Calculated properties

monoclinic Ir3PtPd3Al intermetallic (C2/c)
functional: PET-OMat-S (machine-learned potential)
remark: without LO-TO splitting
top zone-centre optical mode: 267 cm^-1

orthorhombic MnGa2SbO8 (Cmmm), at a pressure of 20 GPa
functional: r²SCAN
electronic density of states near the Fermi level (within about 0.4 eV): 0.195 states/eV per atom
spin polarization near EF: 78.61 %
highest spin moment of any atom: 2.233 μ_B

rhombohedral Cs3RhF6 (cesium rhodium fluoride) (R-3)
functional: r²SCAN
remark: doubtful
electron band mass: 2.22 m_e

MnN (I4/mmm)
functional: HSE12
net magnetic moment μ: 0.00 μ_B/atom

rhombohedral Rh4PtSi2 (rhodium platinum silicide) (R-3m), at the lattice parameters of Rh4NiSi2
functional: MACE-MPA-0 (machine-learned potential)
elastic stiffness c11: 378.3 GPa
elastic stiffness c12: 390.8 GPa
elastic stiffness c13: 259.7 GPa
elastic stiffness c33: 315.2 GPa
elastic stiffness c44: 89.77 GPa

tetragonal WPt5 intermetallic (P4/mmm)
functional: LDA
remark: doubtful: it includes the strain energy of another functional's geometry
E_f: -0.16 eV atom⁻¹

MnFe2PtCo2 (P4mm)
functional: r²SCAN
remark: doubtful: it relaxed to a cell whose proportions differ from the given one's by over 8%
V/N: 12.6 Å3/atom

monoclinic FeO2Br (C2/m)
functional: r²SCAN
net magnetic moment μ: 0.00 μ_B/atom

Y3Co2Pb3 (C2/m)
functional: r²SCAN
V/N: 23.4 Å3/atom

tetragonal EuMg2Ag4 intermetallic (I4/mmm)
functional: r²SCAN
R(589 nm): 74.21 %
n(589 nm): 1.276
k at 589 nm: 3.822
n(193 nm): 0.852
k at 193 nm: 1.386

rhombohedral La4AsTe3 (R-3m)
functional: r²SCAN
unit cell dimension a: 4.504 angstrom
c lattice constant: 45.12 angstrom
theoretical density: 6.369 g/cc
average distance from each atom to its closest neighbor: 3.170 angstrom

tetragonal Mg2Hg2ZnTe5 (magnesium mercury zinc telluride) (I-4m2)
functional: MACE-MPA-0 (machine-learned potential)
B0: 36 GPa

trigonal Cd4Sn2S3Te3 (P3m1)
functional: PBEsol
electronic density of states near the Fermi level (within about 0.4 eV): 0.196 states/eV per atom

tetragonal Ru5Sn2Si (ruthenium tin silicide) (I4/mmm)
functional: BEEF-vdW
net magnetic moment μ: 0.00 μ_B/atom

C10H15N3S8 (P1)
functional: LDA
electron band mass: 2.95 m_e

orthorhombic Ba2Pd3SiZn4 (C222)
functional: LDA
electronic density of states near the Fermi level (within about 0.2 eV): 0.365 states/eV per atom

tetragonal Ti2Co4GaAl intermetallic (P4/mmm)
functional: LDA
electronic density of states near the Fermi level (within about 0.2 eV): 0.809 states/eV per atom
spin polarization near EF: 9.21 %
highest spin moment of any atom: 0.246 μ_B

ZnSe (zinc selenide), relaxed from R3m
functional: PET-MAD-S 1.6 (machine-learned potential)
total energy with respect to the NaCl-type structure: -327.7 meV atom⁻¹

orthorhombic AgHgF5 (silver mercury fluoride) (Immm)
functional: r²SCAN
E_f: -1.31 eV atom⁻¹

Sc5AsS4 (Immm)
functional: PBEsol
B0: 106 GPa

L12 Pt3In, +1.6% [110] uniaxial strain, lateral dimensions fixed
functional: WC
electronic density of states near the Fermi level (within about 0.2 eV): 0.782 states/eV per atom
mean Fermi speed: 3.853 10⁵ m/s

Ti2NbCu6Al3 (P4/mmm), -1.5% biaxial strain in the (001) plane
functional: r²SCAN
calculated bandgap: 0.00 eV

orthorhombic Cu2ZnGeS4 (Ama2)
functional: HSE06
calculated bandgap: 1.56 eV
measured: Cu2ZnGeS4 (phase not stated): band gap = 2.0 eV (direct)

SiI3At (Pmn21), at 6 GPa
functional: rev-vdW-DF2
calculated lowest direct bandgap: 0.868 eV

Ta2W2Cu (I4/mmm)
functional: PET-OMat-S (machine-learned potential)
V/N: 16.2 Å3/atom

cubic Ne (Im-3m)
functional: rMS-RPBEl
electron band mass: 0.78 m_e
measured: Ne (solid, Fm-3m): electron mass = 0.5 m_e (from Wannier series of Xe impurity, impurity exciton spectra)

cubic CaMgAl4 intermetallic (F-43m)
functional: MACE-MPA-0 (machine-learned potential)
B0: 58 GPa

Mn3Si (Fm-3m), -0.5% uniaxial strain along [111]
functional: LDA
V/N: 10.4 Å3/atom
measured: unstrained Mn3Si (Fm-3m): volume = 11.71 Å³/atom (diffraction)

trigonal BeCdHgSe3 (beryllium cadmium mercury selenide) (P3m1)
functional: PBEsol
E_f: -0.41 eV atom⁻¹

monoclinic Mg3CdHf4Pd6 intermetallic (Pm)
functional: MS1
remark: doubtful: it includes the strain energy of another functional's geometry
E_f: -0.56 eV atom⁻¹

monoclinic CoTi2Se4 (cobalt titanium selenide) (C2/m)
functional: PBEsol
E_f: -0.98 eV atom⁻¹

trigonal BaAgAlF6 (barium silver aluminum fluoride) (P312), at a pressure of 6 GPa
functional: r²SCAN
strong-absorption onset (α = 10 μm⁻¹): 6.997 eV
R(589 nm): 4.197 %
n(589 nm): 1.515
k at 589 nm: 0.000
n(193 nm): 1.686
k at 193 nm: 0.046